DFT results

WO2 (No. 205) | LDA | V/N 10.0 A^3/atom [measured: WO2 (P21/c): volume = 11.09 Å³/atom (diffraction)]
NbW2MoSe8 (No. 25), -1.5% biaxial strain in the (010) plane | PBE+D3(BJ) | V/N 19.6 A^3/atom